Calculated properties

monoclinic GeSn3O8 (space group C2/m) was studied in DFT-PBEsol, where its ⟨d⟩ from the Sn site to its 6 NNs equals 2.062 angstrom.

Within AM05, rhombohedral Ru2CoNiSi8 (space group R-3m) is found to have a density of electronic states g(E) within roughly 0.4 eV on either side of the Fermi level of 0.387 states/eV per atom.

orthorhombic Hf3ZrO8 (space group Amm2) (+0.8% uniaxial deformation along [100]) was studied in optB88-vdW, where its energy difference ΔE with respect to the unstrained lattice equals 0.514 meV/atom and its stress along the uniaxial loading direction (positive for tension) equals 1.842 GPa.

rock-salt ZrN was studied in DFT (r2SCAN), where its bulk elastic modulus equals 264 GPa. Experiment gives ZrN (Fm-3m) a bulk modulus of 248 GPa.

Within MACE-MPA-0 (machine-learned potential), monoclinic Ru2GeSi (space group P2_1) (-0.8% uniaxial deformation along [010]) is found to have a mean atomic volume of 13.9 Å³/atom.

hexagonal VP2 (space group P6/mmm) was studied in DFT-PBEsol (remark: doubtful), where its ⟨v_F⟩ equals 4.673 10⁵ m/s.

Hf4N3 (space group I4/mmm) (-1% biaxial strain in the (001) plane) was studied in SevenNet-l3i5 (machine-learned potential), where its energy difference ΔE with respect to the unstrained lattice equals 3.519 meV/atom and its average in-plane normal stress (+ tensile, − compressive) equals -4.270 GPa.

Within WC, TiVO4 (space group Imm2) (remark: doubtful: it includes the strain energy of another functional's geometry) is found to have an E − E(I-4m2) of 1.84 meV/atom.

Within DFT (LDA), trigonal Cd2SSe (space group P3m1) is found to have a computed band gap of 0.76 eV.

Within PBE+D3(BJ), trigonal Sn3GeS2Se6 (space group P-3m1) ((0001) in-plane biaxial strain of +1.6%, no out-of-plane cell relaxation) is found to have an energy difference ΔE with respect to the unstrained lattice of 5.130 meV/atom and an average in-plane normal stress (+ tensile, − compressive) of 2.120 GPa.

monoclinic PdNi3Ge2Si2 (space group Pm) (biaxially strained by +1.5% in the (010) plane) was studied in MACE-MPA-0 (machine-learned potential), where its energy difference ΔE with respect to the unstrained lattice equals 2.197 meV/atom and its average in-plane normal stress (+ tensile, − compressive) equals 1.750 GPa.

orthorhombic Hf2MoTi2N5 (space group Imm2) was studied in DFT (LDA) (remark: doubtful: it includes the strain energy of another functional's geometry), where its formation energy from the elements equals -2.03 eV/atom.

Within PBE+U, monoclinic NiSn3O2F10 (space group C2/m) is found to have a mean atomic volume of 13.6 Å³/atom.

cubic KGeI3 (space group Pm-3m) was studied in DFT-PBEsol, where its mean atomic volume equals 39.0 Å³/atom.

fluorite-type Al2Cu (space group Fm-3m) ((111) in-plane biaxial strain of +1%, no out-of-plane cell relaxation) was studied in WC, where its density of electronic states g(E) within roughly 0.2 eV on either side of the Fermi level equals 0.285 states/eV per atom and its ⟨v_F⟩ equals 11.27 10⁵ m/s.

Within hybrid DFT (HSE06), triclinic La4LuSc3O12 (space group P-1) (+2% uniaxial deformation along [001]) is found to have a computed band gap of 5.88 eV.

MgO was studied in DFT (LDA), where its polycrystalline Poisson's ratio ν (Hill average) equals 0.190, its polycrystalline longitudinal elastic wave velocity v_l equals 9.819 km/s, its polycrystalline shear wave velocity equals 6.075 km/s and its elastic-constant Debye temperature T_D equals 958.5 K. Measurements on it find a Poisson's ratio of 0.18 (295 K, Voigt-Reuss-Hill average of measured elastic constants), a longitudinal speed of sound of 9.71 km/s (rock salt, polycrystal), a transverse speed of sound of 6.051 km/s (rock salt, 298 K, Hill average of single-crystal elastic constants, ultrasonic pulse) and a Debye temperature of 946 K (periclase, single crystal).

orthorhombic BaSrZr2O6 (space group Pmm2) was studied in vdW-DF-cx (remark: doubtful: it includes the strain energy of another functional's geometry), where its formation energy from the elements equals -3.60 eV/atom.

Within DFT (r2SCAN), monoclinic Sn6S5Se (space group P2/m) (in the unit cell of Pb6S5Se) is found to have a mean nearest-neighbour (NN) spacing of 2.990 angstrom and a ⟨d⟩ from the Sn site to its 6 NNs of 3.004 angstrom.

tetragonal CdHgBr2I2 (space group P-4m2) was studied in optB88-vdW (remark: doubtful), where its direction-averaged hole mass m_h (harmonic mean) equals 0.628 m0.

monoclinic ZrGeSi2O8 (space group C2) was studied in MACE-MPA-0 (machine-learned potential) (remark: without LO-TO splitting), where its highest Γ-point phonon frequency equals 1004 cm⁻¹.

Within SevenNet-0 (machine-learned potential), tetragonal AgIn2Sn2 (space group I4mm) (biaxially strained by -1.5% in the (001) plane) is found to have a mean atomic volume of 25.6 Å³/atom.

Within DFT-PBE, SrCdRuO4 (space group I4mm) is found to have a computed band gap of 0.00 eV.

Within DFT-PBEsol, orthorhombic Sr2LaNbO6 (space group Pmm2) ((001) in-plane biaxial strain of +3%, no out-of-plane cell relaxation) is found to have a mean nearest-neighbour (NN) spacing of 2.099 angstrom, a shortest bond length from O to its first coordination sphere of 1.810 angstrom and a d_max from O to its first coordination shell of 2.377 angstrom.

InSbTe3 (space group R3m) was studied in DFT (LDA), where its formation energy from the elements equals -0.20 eV/atom.

Within DFT-PBEsol, cubic Cs4SeS4 (space group P-43m) (biaxially strained by +3% in the (111) plane) is found to have an energy difference ΔE with respect to the unstrained lattice of 3.719 meV/atom and an average in-plane normal stress (+ tensile, − compressive) of 0.520 GPa.

Within DFT-PBE, Pt2Si (space group P-62m) (-3% uniaxial strain along [1-100]) is found to have a density of electronic states g(E) within roughly 0.2 eV on either side of the Fermi level of 0.195 states/eV per atom.

Within DFT-PBEsol, TaW2Mo2C5 (space group P3m1) (P3m1 order with 17% unlike pairs) is found to have a computed band gap of 0.00 eV.

rhombohedral NaYF4 (space group R-3m) (+1% uniaxial deformation along [0001]) was studied in rVV10, where its mean atomic volume equals 14.1 Å³/atom.

Within PET-OMat-S (machine-learned potential), tetragonal MnIrGa2 (space group P4/mmm) is found to have a mean atomic volume of 14.1 Å³/atom.

Within rev-vdW-DF2, rock-salt YN is found to have a shear modulus (VRH average) of 124.4 GPa, a Hill-averaged Young's modulus of 298.9 GPa, a stiffness matrix element C11 of 333.4 GPa, a stiffness matrix element C12 of 83.21 GPa and a stiffness matrix element C44 of 124.0 GPa.

hexagonal TaSi2 (space group P6/mmm) was studied in DFT (LDA) (remark: doubtful: it includes the strain energy of another functional's geometry), where its E − E(P6422) equals 505.8 meV/atom.